Computed values

According to HSE06, YCu2ScTeSe3 (P3m1) has a net spin moment of 0.00 Bohr magnetons per atom.
At the r2SCAN level, Tc2Ga3Si (P4mm) shows a B0 of 183 GPa.
At the r2SCAN+rVV10 level, Si4Se (Cmcm) shows a net spin moment of 0.00 Bohr magnetons per atom.
According to r2SCAN+rVV10, Ta3WSe8 (Cm) has a volume of 21.8 Å^3/atom.
At the r2SCAN level, Ni2IrGa3 (Cmmm) shows an E_f of -0.43 eV per atom.
According to optB86b-vdW, Bi2Te3 (Pnma) has a volume of 34.5 Å^3/atom. In the lab, Bi2Te3 (R-3m) shows a volume of 33.95 Å³/atom (diffraction).
According to r2SCAN+rVV10, Y3N2 (R-3m) has a ρ_calc of 5.34 g/cm3, an energy relative to competing phases of 32 meV per atom, a cohesive energy Ec of 6.12 eV per atom and an electronic density of states at the Fermi level N(EF) of 0.39 per eV per atom.
According to r2SCAN, Sr8CrNb15O48 (P1) has a modulus of rigidity of 62 GPa and an elastic modulus of 158 GPa.
According to r2SCAN, TeSeO4 (Ima2) has a ρ_calc of 4.76 g/cm3, an energy relative to competing phases of -11 meV per atom and a cohesive energy Ec of 3.59 eV per atom. In the lab, TeSeO4 (Cc) shows a density of 4.927 g/cm³ (X-ray diffraction).
At the r2SCAN level, the (101) surface of CoAlSi (Pnma) (no spin) shows an electron work function of 4.22 eV.
At the r2SCAN level, ordered Sn0.25Ge0.75 (P-4m2) shows a ρ_calc of 5.42 g/cm3, an energy relative to competing phases of 48 meV per atom, a cohesive energy Ec of 3.68 eV per atom and an electronic density of states at the Fermi level N(EF) of 0.02 per eV per atom.
According to r2SCAN, LaMoSbO6 (P21/m) (along: 3 0 1) has an ideal tensile strength of 1.2 GPa and a critical strain at the ideal tensile strength of 8 %.
At the HSE06 level, Ge9Si8 (R-3m) shows an E_f of 0.05 eV per atom.
According to PBEsol, KLa2Au4 (I4/mmm) has a B0 of 37 GPa.
According to the study of a defect (r2SCAN, against HSE06's band edges), hydrogen at an interstitial site (H(i)) in Y4O4TeF2 (I4/mmm) has a mid-gap defect formation energy in the most favourable chemical-potential limit of 1.50 eV.
At the an independent-particle absorption spectrum (r2SCAN+rVV10, shifted to HSE06's gap) level, ordered Cs0.5K0.5InF3 (Pc) (gap: HSE06, wavelength: 589, thickness: 500) shows a theoretical offset of the absorption edge above Eg of 0.17 eV, an index of refraction n for 589 nm light of 1.66 and a birefringence at 589 nm of 0.016.
According to HSE06, YSb3O6 (R-3) has a theoretical E_gap of 3.69 eV.
At the r2SCAN+rVV10 level, CaZrS3 (C2/m) shows a net spin moment of 0.00 Bohr magnetons per atom.
According to r2SCAN, PrCoB4 (I4/mmm) has a volume of 10.7 Å^3/atom.
At the r2SCAN level, a neutral nitrogen vacancy (V(N)) in LiMoN2 (R3m) shows a net magnetic moment of the vacancy supercell relative to the pristine supercell of -6.23 Bohr magnetons.
At the r2SCAN level, Al8P6Te3 (P3m1) shows an E_f of -0.58 eV per atom.
At the r2SCAN+rVV10 level, CsLa3Pd2Te3 (P-3m1) shows a ρ_calc of 6.27 g/cm3, an energy relative to competing phases of 54 meV per atom, a cohesive energy Ec of 4.74 eV per atom and an electronic density of states at the Fermi level N(EF) of 0.25 per eV per atom.
According to r2SCAN+rVV10, AlSi6C7H (P-3m1) (orbitals: Al C H Si) has a Si s contribution to the monolayer valence band maximum of 0.00 %, a monolayer VBM Si(p) fraction of 0.00 %, a relative Al-s weight at the conduction band edge of the isolated layer of 0.00 %, an Al p contribution to the monolayer conduction band minimum of 4 %, a relative C-s weight at the conduction band edge of the isolated layer of 0.00 % and a C p contribution to the monolayer conduction band minimum of 20 %.
According to r2SCAN, ZnInGa2As3Te (Cmc21) has a ρ_calc of 5.45 g/cm3, an energy relative to competing phases of 53 meV per atom and a cohesive energy Ec of 2.97 eV per atom.
According to r2SCAN+U, Ca7BeMn8Te8O48 (P3) has a modulus of rigidity of 56 GPa and an elastic modulus of 143 GPa.
According to r2SCAN, FeNi15Cu4 (P21/m) has a modulus of rigidity of 88 GPa and an elastic modulus of 230 GPa.
At the r2SCAN level, wurtzite BeS shows a B0 of 97 GPa. Experimentally, BeS (F-43m) has a bulk modulus of 105 GPa.
At the the study of doping limits (r2SCAN, against HSE06's band edges) level, Ba6Ca2ZnSe3O18 (P-3m1) shows an n-type dopability limit below the conduction-band minimum (CBM) of 0.73 eV.
At the r2SCAN level, Cs3Ga13As10 (P42/mmc) shows a B0 of 53 GPa.
At the r2SCAN+rVV10 level, HgW2S4 (R32) shows a ρ_calc of 8.22 g/cm3, an energy relative to competing phases of 33 meV per atom, a cohesive energy Ec of 5.02 eV per atom and an electronic density of states at the Fermi level N(EF) of 0.08 per eV per atom.
At the HSE06 level, Ag4Au2Ga3Al3O12 (C2/m) shows an E_f of -1.63 eV per atom.
At the r2SCAN+U level, CsRu3O6 (P21/m) shows a maximum on-site magnetic moment of 1.25 Bohr magnetons, a magnetisation μ0M of 0.00 T and a ferromagnetic stabilization energy relative to the lowest competing magnetic order of -18 meV per magnetic atom.